1. ordered W0.75Mo0.25O3 [P4, No. 75], biaxial ε∥ = -0.75%, (001) plane: GGA-PBE minimum optical phonon frequency ω_min at the Γ point (imaginary modes negative) -204.0 cm⁻¹
2. ordered Si0.25Ge0.75 [P-4m2, No. 115], biaxial ε∥ = +3.6%, (001) plane: GFN1-xTB (tight binding) mean atomic volume 24.5 A^3/atom
3. Co7GeSi [P3m1, No. 156], at 9 gigapascals: GGA-PBE magnetic moment 0.93 μ_B/atom
4. rock-salt lead(II) telluride [Fm-3m, No. 225], +1.5% uniaxial strain parallel to [001]: GGA-PBE mean atomic volume 35.8 A^3/atom; vs experimental value: unstrained PbTe (Fm-3m): volume 33.90 Å³/atom (diffraction)
5. W4Se5Te3 [P3m1], +1.5% biaxial strain in the (0001) plane, other dimensions held: PBE+D3(BJ) avg. NN distance rNN 2.597 angstrom, shortest Se–neighbor distance in the first coordination shell 2.553 angstrom, maximum distance from Se to its first-shell neighbors 2.563 angstrom
6. CuAu-I-type GaSb0.5As0.5: DFT-LDA C44 46.21 GPa, Poisson's ratio from the Hill-averaged bulk and shear moduli 0.261, theoretical Vickers hardness (Hv, empirical model) 5.536 GPa, aggregate compressional wave velocity VP 4.501 km/s, transverse elastic wave velocity in the polycrystal 2.559 km/s, elastic-constant Debye temperature TD 289.9 K
7. Mg2CuZnO4 [P4/mmm, No. 123]: r²SCAN density of states N(E) averaged over approximately EF ± 0.2 eV 0.175 states/eV per atom
8. In3TeSeS, two-dimensional crystal: rSCAN CBM depth below vacuum 4.27 eV
9. ordered Sn0.25Si0.75 [P-4m2, No. 115], biaxial ε∥ = +1%, (110) plane: GGA-PBE (remark: without LO-TO splitting) highest phonon wavenumber at q = 0 (without LO–TO splitting) 437 cm⁻¹
10. dinickel germanide (Ni2Ge) [P6_3/mmc, No. 194], at 15 gigapascals: DFT-LDA density of states N(E) averaged over approximately EF ± 0.2 eV 0.544 states/eV per atom
11. ZrNi4As2 [P4_2/mnm, No. 136]: GGA-PBEsol density of states N(E) averaged over approximately EF ± 0.4 eV 0.721 states/eV per atom
12. Cs2Ge2Cl3I3 [P-4m2]: GGA-PBE minimum optical phonon frequency ω_min at the Γ point (imaginary modes negative) -178.9 cm⁻¹
13. chromium gallium carbide MAX phase, -1.5% uniaxial strain parallel to [1-100]: GGA-PBEsol mean atomic volume 10.7 A^3/atom
14. FePdNiPt [P4/mmm, No. 123], biaxial ε∥ = +2.4%, (001) plane: WC density of states N(E) averaged over approximately EF ± 0.2 eV 0.910 states/eV per atom, spin polarization near the Fermi level -53.82 %, largest on-site spin moment 3.102 μ_B
15. Ag2CuAl [P3m1, No. 156], at 5 gigapascals: r²SCAN (remark: doubtful) average electron speed at the Fermi level 9.877 10⁵ m/s
16. PbMgFeH6 [F-43m, No. 216]: GGA-PBEsol (remark: doubtful) mh* (harmonic average over directions) 2.537 m_e